Simulation summary

* tellurium (Pm-3m): SevenNet-l3i5 (machine-learned potential) compression modulus 46 GPa [expt.: Te (P3121): bulk modulus = 23 GPa (298 K)]
* HfS<sub>4</sub>Sn (P3m1), fixed SnPtS<sub>4</sub> cell: HSE06@PBE calculated electronic band gap 1.42 eV
* O<sub>2</sub>PbSeZr (P4/mmm), at a pressure of 7.5 GPa: PBEsol CBM effective mass 0.12 mₑ
* Al<sub>2</sub>LuO<sub>6</sub>Sc (P2<sub>1</sub>/c), at a pressure of 6 GPa: r²SCAN cell length a 8.045 Å, lattice parameter b 5.154 Å, length of lattice vector c 5.169 Å, density ρ 5.744 g/cm³, average nearest-neighbor distance 1.836 Å, d<sub>min</sub>(Al–first shell) 1.723 Å
* CNa<sub>4</sub>PbTe (R3m): HSEsol calculated electronic band gap 1.60 eV
* Br<sub>3</sub>CsCu<sub>2</sub> (Cmcm), at a pressure of 3 GPa: HSEsol calculated electronic band gap 3.06 eV [expt.: Br3CsCu2 (Cmcm) at ambient pressure: optical gap = 3.89 eV (powder, photoluminescence excitation peak at room temperature)]
* Mg<sub>4</sub>S<sub>3</sub>Te (P3m1): r²SCAN (remark: without LO-TO splitting) highest-frequency Γ mode without LO–TO splitting 398 1/cm
* As<sub>2</sub>In<sub>3</sub>Sb (Cm), Cm-type order, 44% pairs of dissimilar atoms: r²SCAN ΔE<sub>f</sub> -0.32 eV/atom